First-principles data

- Hf2 N7 O1 Ta1 Zr5 (P1), intermediate pair: DFT (r2SCAN) a-axis length 6.272 Å, b lattice parameter 6.337 Å, unit cell dimension c 9.970 Å, shortest O···O pair distance d_min 3.150 Å
- D019 Fe3Ga (P63/mmc), Hg substituting for Ga, 1 in 6: DFT (PBEsol) a-axis length 5.142 Å, unit cell dimension c 4.141 Å, average bond length at the dopant site (12 nearest neighbors) 2.632 Å, ΔV_atom/V_atom 2.695 %
- Ca-Cu compound Ca4Cu (P-42_1c), Zn at the Cu position, Zn doping level: 12.5%: DFT (PBEsol) a-axis length 6.732 Å, unit cell dimension c 7.250 Å, average bond length at the dopant site (8 nearest neighbors) 3.169 Å, ΔV_atom/V_atom 0.539 %
- InSnBr3 (indium tin bromide) (R3c), Pb at the In position, 1 in every 6 substituted: DFT (PBEsol) a-axis length 7.755 Å, unit cell dimension c 20.83 Å, average bond length at the dopant site (6 nearest neighbors) 3.053 Å, ΔV_atom/V_atom 0.213 %
- hexagonal La2O3 (P-3m1): DFT (r2SCAN) a-axis length 3.931 Å, unit cell dimension c 6.120 Å [expt.: a = 3.93, c = 6.11 Å (La2O3 type (D5_2))]
- Mn-Fe-Pt-Ni compound MnFe3PtNi3 (Imm2): DFT (r2SCAN) a-axis length 3.710 Å, b lattice parameter 3.726 Å, unit cell dimension c 14.12 Å, mass density 10.10 g cm⁻³, average nearest-neighbor distance ⟨dNN⟩ 2.528 Å, separation of the closest pair of atoms 2.500 Å
- RuNi4Si10 (C2/m), Pd substituting for Ni (site 2 of 2), 1 in 12: DFT (r2SCAN) a-axis length 6.647 Å, b lattice parameter 3.846 Å, unit cell dimension c 16.04 Å, average bond length at the dopant site (8 nearest neighbors) 2.462 Å, ΔV_atom/V_atom 1.489 %
- Gd-Cd compound GdCd2 (P6/mmm): DFT (PBEsol) a-axis length 4.919 Å, unit cell dimension c 3.373 Å [expt.: a = 4.941, c = 3.466 Å (powder X-ray diffraction)]
- Ta2RhC (tantalum rhodium carbide) (R-3m), Mo at the Ta position, 1 in every 14 substituted: DFT (r2SCAN) a-axis length 3.060 Å, unit cell dimension c 20.35 Å, average bond length at the dopant site (3 nearest neighbors) 2.113 Å, ΔV_atom/V_atom -0.431 %
- HfTa2Nb2C5 (hafnium tantalum niobium carbide) (C2/m): DFT (r2SCAN) a-axis length 10.06 Å, b lattice parameter 4.503 Å, unit cell dimension c 7.115 Å, mass density 11.45 g cm⁻³, average nearest-neighbor distance ⟨dNN⟩ 2.237 Å, β angle of the conventional unit cell 135.0 degrees
- Ta-Ni-Cu compound TaNiCu (P-6m2): DFT (r2SCAN) a-axis length 4.162 Å, unit cell dimension c 2.632 Å, mass density 12.75 g cm⁻³, average nearest-neighbor distance ⟨dNN⟩ 2.479 Å, separation of the closest pair of atoms 2.403 Å
- Nb2O5 (niobium oxide) (C2/m), Co at the Nb position, Co doping level: 25%: DFT (PBEsol) a-axis length 8.041 Å, b lattice parameter 6.651 Å, unit cell dimension c 5.273 Å